DFT results

Crystal	Symmetry	Case	Theory	Remark	Highest phonon wavenumber at q = 0 (without LO–TO splitting) [1/cm]	lab value
tetragonal Al1 Cd1 Zr2	P4/mmm	-	r2SCAN	without LO-TO splitting	316	-
SrIrZn2	R3m	-1.5% biaxial strain in the (0001) plane	PBEsol	without LO-TO splitting	250	-
tetragonal In1 Sn1	P4/mmm	at 3 GPa	HSE06	without LO-TO splitting	97	-
trigonal Ag1 B1 Pt2	P3̄m1	-	SevenNet-0 (machine-learned potential)	without LO-TO splitting	419	-
orthorhombic Pb2 S1 Se3 Sn2	Pmm2	-1.5% uniaxial strain along [010]	PET-OMat-S (machine-learned potential)	without LO-TO splitting	179	-
tetragonal Bi1 Li1 O6 Ti2	P4mm	-	SevenNet-0 (machine-learned potential)	without LO-TO splitting	790	-
monoclinic La1 Sb2 Se2 Y3	Pm	-0.5% biaxial strain in the (100) plane	PET-OMAD-S (machine-learned potential)	without LO-TO splitting	189	-
BaZrF6	Cmme	-	PET-OMat-S (machine-learned potential)	without LO-TO splitting	538	-
tetragonal Al3 As1 P2	I4̄m2	-	PBEsol	without LO-TO splitting	436	-
Zr3Cu2AuAl3	P-62m	-	PET-MAD-S 1.6 (machine-learned potential)	without LO-TO splitting	348	-
RhPt	P4/nmm	-	HSE06	without LO-TO splitting	244	-
cubic Cu1 Ga1 Mg1 Y1	F4̄3m	-	PET-MAD-S 1.6 (machine-learned potential)	without LO-TO splitting	223	-
hexagonal diamond Sn	P63/mmc	-1.5% biaxial strain in the (0001) plane, other dimensions held	GFN1-xTB (tight binding)	without LO-TO splitting	231	unstrained Sn (β-Sn, I41/amd): highest zone-centre phonon = 132.5 cm⁻¹ (Γ5 mode, neutron scattering)
trigonal V5 W4	P3̄m1	-	PBEsol	without LO-TO splitting	289	-
tetragonal Li2 N1 O4 Tl1	I4̄2m	-	r2SCAN	without LO-TO splitting	885	-
cubic trinickel aluminide (Ni₃Al)	Fm3̄m	-	r2SCAN	without LO-TO splitting	336	-
monoclinic ordered NbAs₀.₂₅P₀.₇₅	C2	+1.5% biaxial strain in the (001) plane	PET-OMat-S (machine-learned potential)	without LO-TO splitting	368	-
orthorhombic Ba2 Ge1 S4	Ama2	on the lattice of Ba2SiS4	r2SCAN	without LO-TO splitting	389	-
trigonal H6 In1 K1 Ru1	P312	-	HSE06	without LO-TO splitting	1950	-
trigonal lithium iodide (LiI)	P3̄m1	+1% uniaxial strain along [1-100], other dimensions held	r2SCAN+D3(BJ)	without LO-TO splitting	292	LiI (Fm-3m): highest zone-centre phonon = 144 cm⁻¹ (film, far-infrared transmission)
trigonal Cs1 I1 O6 Pb1	P312	-	PBE0+SOC	without LO-TO splitting	702	-
tetragonal Cd3 Sn1 Te4	I4̄2m	on the lattice of Zn3SnTe4	LDA	without LO-TO splitting	204	-
tetragonal Pd1 Rh1	I4₁/amd	-	PBEsol	without LO-TO splitting	242	-
hexagonal C1 Ga1 W2	P6₃/mmc	at 1.5 GPa	HSE06	without LO-TO splitting	660	-
orthorhombic ordered In₀.₅Ga₀.₅Sb	Pmc2₁	-	PBEsol	without LO-TO splitting	209	-
rhombohedral In3 N7 Sc4	R3m	-4.5% uniaxial strain along [0001]	r2SCAN	without LO-TO splitting	655	-
rhombohedral Cd2 Hg2 Se5 Zn1	R3m	+2.4% biaxial strain in the (10-10) plane	Stillinger-Weber (force field)	without LO-TO splitting	301	-
trigonal ordered AlP₀.₅As₀.₅	P3m1	at 0.5 GPa	r2SCAN	without LO-TO splitting	422	-
rhombohedral C2 Cd1 Ni1 O6	R3̄	+2% biaxial strain in the (0001) plane	r2SCAN	without LO-TO splitting	1403	-
NaBC	P63/mmc	+1.5% biaxial strain in the (0001) plane	PBEsol	without LO-TO splitting	1002	-
CaB2ZrO6	R-3c	-	HISS+SOC	without LO-TO splitting	1297	-
monoclinic Nb1 V2 Zn3	C2/m	-	PET-OMAD-S (machine-learned potential)	without LO-TO splitting	273	-